* B1 RbCl, P = 0.5 GPa: PET-OMAD-S (machine-learned potential) volume per atom 34.0 A^3/atom; vs expt.: RbCl (Fm-3m) at ambient pressure: volume = 35.60 Å³/atom (diffraction)
* NiCuAl2 (P4/mmm): PET-OMat-S (machine-learned potential) E_form -0.44 eV atom⁻¹